We ran r2SCAN0 on orthorhombic SnCd₂O₄ and found that its formation energy is -1.53 eV per atom.

We ran DFT (r2SCAN) on C40 VSi₂ (P6₄22) and found that its site-resolved spin magnetic moment of V is 0.22 μB.

When FeB-type ThSi is calculated with r2SCAN+D4, the lattice parameter along the a axis is 7.971 Å, the length of lattice vector b is 4.109 Å and the c is 5.899 Å. Experiment gives it a = 7.88, b = 4.15, c = 5.89 Å (diffraction, on the paper's own axes).

When Ga₅Dy₃O₁₂ garnet is calculated with BLYP, the lattice parameter along the a axis is 12.534 Å. Experimentally, it has a = 12.311 Å (cubic garnet, 300 K, powder XRD).

We ran revPBE+D3 on CrSc₃O₆ (R3̄) (remark: the highest of several in any direction) and found that its Γ-point LO phonon wavenumber is 716 1/cm.

When Rh₂O₃ (R3̄c) is calculated with DFT (r2SCAN), the average volume per atom is 10.6 Å³ per atom.

We ran DFT (LDA) on SnGeS₃ (P2₁/c) and found that its calculated bandgap energy is 1.15 eV. Experimentally, SnGeS3 (P21/c) has a band gap of 2.23 eV.

When FeBaSi₄O₁₀ (P4/ncc) is calculated with r2SCANh, the calculated smallest direct gap is 3.67 eV.

We ran LAK on tetragonal TlS (I4/mcm) and found that its formation energy is -0.33 eV per atom. Experiment gives it a formation enthalpy of -52.72 kJ/mol, or -0.2732 eV/atom (298 K).

We ran r2SCAN+rVV10 on cubic CoSe₂ (Pa3̄) and found that its total magnetic moment per atom is 0.33 μ_B/atom.

When Mn2SiO4 (Pnma) is calculated with r2SCANh, the average volume per atom is 11.5 Å³ per atom. In the lab, it shows a volume of 11.62 Å³/atom (diffraction).

When Sc₂ZnS₄ thiospinel is calculated with DFT (PBE), the formation energy is -1.61 eV per atom.

We ran RPA on o-Ni₄B₃ (r2SCAN-optimized structure) and found that its energy required to separate the solid into free neutral atoms is 5.02 eV per atom.

When cubanite (Fe₂CuS₃) (Pnma) is calculated with OFR2, the formation energy is -0.42 eV per atom.

When AlTiNi₂ (Fm3̄m) is calculated with PBE0, the lattice parameter along the a axis is 5.843 Å. Experimentally, it has a = 5.86 Å (L2_1).

We ran revPBE on witherite (BaCO3) (Pnma) and found that its lattice parameter along the a axis is 6.748 Å, its length of lattice vector b is 5.400 Å and its c is 9.020 Å. Measurements on it find a = 6.434, b = 5.315, c = 8.904 Å (diffraction, on the paper's own axes).